According to LDA, the (110) facet of HfS2 (space group I-42d, #122) (7.8 Å thick) (remark: doubtful: the cells may differ in a second way, such as a distortion that only some of them made, so their differences needn't come from the stated change) has an electron affinity of 5.09 eV.
At the rev-vdW-DF2 level, GeBi2Te4 (space group R-3m, #166) shows a volume of 32.4 Å³ per atom. In the lab, it shows a volume of 29.61 Å³/atom (diffraction).
According to LDA, orthorhombic PtSi has a density of states within about 0.4 eV of the Fermi level of 0.240 states/eV per atom.
According to r2SCAN, HfTi3CN3 (space group R3m, #160) has a density of states within about 0.4 eV of the Fermi level of 0.348 states/eV per atom.